DFT results

r²SCAN run on FeCo4Ni [#156] finished: lattice parameter a = 2.474 Å, c-axis length = 12.32 Å, ρ_calc = 8.904 g/cm³, mean distance to the closest neighbouring atom = 2.467 Å
r²SCAN run on RuIr [#129], at the lattice parameters of RuNi finished: DOS near E_F (about ±0.2 eV) = 0.719 states/eV per atom, average Fermi velocity = 7.645 10⁵ m/s, Drude ħω_p (rms average over x, y and z) = 11.00 eV, ab-plane unscreened plasma frequency = 11.43 eV, Drude plasma energy ħω_p along the c axis = 10.09 eV, direction-averaged ρλ = 3.791 10⁻¹⁶ Ω m²
r²SCAN+D4+SOC run on Cd3HgSTe3 [#156], -1% [11-20] uniaxial strain finished: cell volume per atom = 32.1 Å³ per atom
HSE06+D3(BJ) run on InAl3Se4 [#186] finished: formation enthalpy = -0.72 eV per atom
MS1 run on La2H2Te2SeS [#6] (remark: doubtful: the cell and its end members may not have kept one structure) finished: alloy formation enthalpy from the Pm parent compounds LaHTeSe and LaHTeS = 16.29 meV atom⁻¹
r²SCAN run on LaAuGa2 [#166], -1.5% biaxial strain parallel to (0001) (remark: without LO-TO splitting) finished: ω_max(Γ) = 190 1/cm
HSE06+D3(BJ) run on GeBiTe3 [R-3], on the lattice of GeSbTe3 finished: computed band gap = 0.59 eV
r²SCAN run on LiKMoO4 [#82] finished: CBM effective mass = 3.16 m0
WC run on β-Sn [#141], +0.5% [100] uniaxial strain finished: computed band gap = 0.00 eV [experimental value: unstrained Sn (I41/amd): band gap 0 eV (a metal, no gap)]
r²SCAN run on YInSe3 [Pnma] finished: lowest ω_opt(Γ) (< 0 if imaginary) = -39.23 1/cm, mean clamped-ion dielectric constant = 9.078, directionally averaged long-wavelength refractive index = 3.013
HSE06 run on Mg6HgSe3Te4 [#160] finished: CBM effective mass = 0.17 m0
PBEsol run on Ti5Rh [P4/mmm] finished: c33 = 158.1 GPa, c44 = 79.81 GPa, Drude ħω_p (rms average over x, y and z) = 4.362 eV, ab-plane unscreened plasma frequency = 5.058 eV, Drude plasma energy ħω_p along the c axis = 2.436 eV, direction-averaged ρλ = 8.119 10⁻¹⁶ Ω m²
HSE06 run on MgCd5Te6 [#21], under +3% shear between [010] and [001] finished: computed direct band gap = 1.698 eV, E_strained − E_unstrained = 1.980 meV atom⁻¹, shear stress σ_s = 0.603 GPa
r²SCAN run on wurtzite AlP [P63mc], at 6 GPa finished: lattice parameter a = 3.786 Å, c-axis length = 6.226 Å, ρ_calc = 2.490 g/cm³, mean distance to the closest neighbouring atom = 2.322 Å, shortest P–neighbor distance in the first coordination shell = 2.322 Å, longest P–neighbour distance in the first coordination sphere = 2.331 Å [experimental value: AlP (zincblende, F-43m) at ambient pressure: density 2.424 g/cm³ (calculated from unit cell)]
PET-MAD-S 1.6 (machine-learned potential) run on Ti3In [#123] (remark: doubtful: it relaxed to a cell whose proportions differ from the given one's by over 8%) finished: formation enthalpy = -0.14 eV per atom
PBEsol+DMFT run on Ta5Fe [#123], -2.4% biaxial strain parallel to (100) finished: max. long-lived d moment (PM state) = 0.431 μB, maximum instantaneous local moment of a d shell = 1.823 μB, ratio of the quasiparticle effective mass to the band mass = 1.161